Task: estimate the r2SCAN meta-GGA result for zinc-blende GaP in F-43m.
Answer: volume 20.2 Å³ per atom
Experiment gives it a volume of 20.24 Å³/atom (diffraction).

Q: What does r2SCAN meta-GGA give for Tl4HgTe3 in I4/mcm, #140?
A: The volume is 31.6 Å³ per atom.

Q: What does r2SCAN+U give for FePd2O6 in P3, #143?
A: The volume is 10.3 Å³ per atom.

Task: estimate the r2SCAN meta-GGA result for UFeB2 in Pnma, #62.
Answer: volume 11.2 Å³ per atom

Task: estimate the r2SCAN+rVV10 result for Ag2PdCl6 in Fm-3m, #225.
Answer: volume 22.0 Å³ per atom

Task: estimate the r2SCAN meta-GGA result for NpIrPtGaSi in P4/nmm.
Answer: volume 17.8 Å³ per atom

Task: estimate the r2SCAN meta-GGA result for lithium azide in C2/m, #12.
Answer: volume 10.7 Å³ per atom

Q: What does r2SCAN meta-GGA give for MoGaGe in P3212, #153?
A: The volume is 15.0 Å³ per atom.

Task: estimate the r2SCAN meta-GGA result for ZrNbNi in Pnma, #62.
Answer: volume 17.2 Å³ per atom

Q: What does r2SCAN meta-GGA give for SrGeN2 in Pna21, #33?
A: The volume is 14.8 Å³ per atom.

Task: estimate the DFT (PBE) result for Zr7As3 in P63mc, #186 (treated as non-magnetic).
Answer: volume 20.6 Å³ per atom

Task: estimate the r2SCAN meta-GGA result for Ho3Ag4Sb4 in P-43m, #215.
Answer: volume 25.6 Å³ per atom

Q: What does r2SCAN+rVV10 give for Cs4Ag2F13 in P4/mmm, #123?
A: The volume is 18.6 Å³ per atom.

Task: estimate the r2SCAN meta-GGA result for Tl2FeVS4 in P4222, #93.
Answer: volume 24.5 Å³ per atom

Q: What does LAK give for orthorhombic Sr2Si in Pnma?
A: The volume is 33.6 Å³ per atom.
As measured, Sr2Si (Pnma) has a volume of 33.35 Å³/atom (diffraction).

Q: What does HSE06 hybrid DFT give for ZnBe4S5 in P3m1?
A: The volume is 15.4 Å³ per atom.

Task: estimate the DFT (PBE) result for La2IrSi in Pmn21, #31.
Answer: volume 25.3 Å³ per atom

Task: estimate the r2SCAN+rVV10 result for cesium orthoborate in P63/m, #176.
Answer: volume 22.9 Å³ per atom

Q: What does r2SCAN+rVV10 give for CuTeSeBr in P21/c, #14?
A: The volume is 26.9 Å³ per atom.

Task: estimate the r2SCAN meta-GGA result for Sr3NiScO6 in R-3c, #167.
Answer: volume 13.2 Å³ per atom

Task: estimate the r2SCAN meta-GGA result for Pd2SbTe in Fm-3m, #225.
Answer: volume 19.9 Å³ per atom

Q: What does r2SCAN meta-GGA give for MnFeO3 in P1, #1?
A: The volume is 10.0 Å³ per atom.

Q: What does r2SCAN meta-GGA give for LuRhAl in Pnma, #62?
A: The volume is 18.1 Å³ per atom.

Task: estimate the r2SCAN meta-GGA result for Pt2IrSi in C2/m, #12 (treated as non-magnetic).
Answer: volume 14.4 Å³ per atom